Computed values

AuV5 (Cmmm, #65) / HSE06 / calculated bandgap: 0.00 eV
NaK3Cs2H4Br2 (Amm2, #38) / PBEsol / static relative permittivity: 5.8
Cu2O3 (Fdd2, #43) / PBEsol+U+D3 / mean atomic volume: 9.5 A^3/atom
AgLiTeBr6 (R3, #146) / LDA (VWN) / electron effective mass: 0.89 m0
Ga4InAuY (P4/mmm, #123) / r2SCAN / electronic density of states near the Fermi level (within about 0.2 eV): 0.387 states/eV per atom
CaSrBa2S4 (Cmmm, #65) / PBEsol / VRH shear modulus G: 29.85 GPa / Young's modulus (Voigt–Reuss–Hill average): 74.83 GPa / highest zone-center phonon frequency of the computed cell: 262.4 1/cm / formation energy referenced to the Cmmm phases of Sr3CaS4 and Ba3CaS4: 36.44 meV atom⁻¹ / ν_VRH: 0.254 / longitudinal sound velocity v_l (polycrystalline): 4.832 km/s
Cu3SbS2Te2 (Cmm2, #35), on the lattice of Cu3VS2Te2 / PBEsol / calculated bandgap: 0.00 eV
Ca2CuSi (Fm-3m) / HSE06 / lowest Γ-point phonon frequency excluding acoustic modes (imaginary reported as negative): 70.19 1/cm
RhSrSi3 (I4mm, #107) / PBEsol / K_0: 107 GPa
Pt4Pb (I4/m) / r2SCAN / electronic density of states near the Fermi level (within about 0.2 eV): 0.743 states/eV per atom
Cu2SnCl6 (R3), +1.5% biaxial strain in the (0001) plane / r2SCAN+D3(BJ) (remark: without LO-TO splitting) / highest Γ-point phonon frequency: 288 1/cm
Co3Mo (I4/mmm, #139) / SevenNet-0 (machine-learned potential) / mean atomic volume: 11.7 A^3/atom; vs experiment: Co3Mo (P63/mmc): volume 11.69 Å³/atom (diffraction)
Sc2Se3 (R-3c, #167) / OFR2 / electron effective mass: 1.08 m0
BeCN2 (I-42d), at 6 GPa / PET-OMat-S (machine-learned potential) / orientation-averaged phonon thermal conductivity at 300 K: 24.25 W/(m·K) / lattice thermal conductivity perpendicular to the c axis at 300 K: 19.95 W/(m·K) / phonon thermal conductivity along the c-axis at 300 K: 32.84 W/(m·K) / average lattice thermal conductivity of the isotopically pure crystal at 300 K: 24.29 W/(m·K)
Li4Sr3Sn2N6 (C2/m) / AM05 (remark: doubtful) / harmonic mean of the directional hole effective masses: 0.635 m0
AgAcOTe (P4/nmm, #129) / CAM-B3LYP / mean atomic volume: 24.4 A^3/atom
AlFe4VSi2 (R-3m, #166) / PBEsol / mean atomic volume: 10.6 A^3/atom
ScIrGa5 (P4/mmm) / r2SCAN / calculated density: 8.185 g/cm3 / average nearest-neighbour interatomic distance: 2.621 Å / cell length a: 4.234 Å / lattice parameter c: 6.631 Å / mean bond length between the Ir site and its 8 nearest neighbours: 2.518 Å
scheelite-type WBaO4 (I4_1/a, #88), started as C2/c / HSE06 / calculated direct band gap: 6.306 eV
SnAg2MgTe4 (I-42m, #121) / r2SCAN / calculated direct band gap: 0.398 eV
Ga4As2BiP (I-4, #82), -0.8% biaxial strain in the (110) plane / r2SCAN (remark: without LO-TO splitting) / highest Γ-point phonon frequency: 337 1/cm
InPd3 (Pmmn, #59) / PET-MAD-S 1.6 (machine-learned potential) (remark: without LO-TO splitting) / highest Γ-point phonon frequency: 200 1/cm
W4VTa3 (P4/mmm, #123) / r2SCAN / electron-phonon resistivity at 300 K: 8.5 uOhm cm
Al2ScN3 (P-6m2, #187), -1.5% uniaxial strain along [1-100] / DSH / calculated bandgap: 4.07 eV
Ca2N2Se (C2/c, #15) / HISS (remark: doubtful: it relaxed to a cell whose proportions differ from the given one's by over 8%) / mean atomic volume: 19.4 A^3/atom
NaAsCO (R-3, #148) / PBEsol / Debye temperature from elastic constants: 217.8 K
SnAg5 (P-62m, #189), +1% biaxial strain in the (0001) plane / PBEsol / calculated bandgap: 0.00 eV
Ru6YP4 (P-6m2, #187) / PET-OMAD-S (machine-learned potential) / K_0: 236 GPa
NbCo2B4 (Immm) / BEEF-vdW / ΔH_f: -0.52 eV/atom
Ga5ZnY (P4/mmm, #123) / BEEF-vdW / mean atomic volume: 20.0 A^3/atom
In3GaAlP5 (Cm), at 6 GPa / r2SCAN / longest P–neighbour distance in the first coordination sphere: 2.508 Å / relative volume variation: -6.605 %
AlCsS2 (Ama2, #40) / r2SCAN / average high-frequency dielectric constant: 2.995 / directionally averaged long-wavelength refractive index: 1.731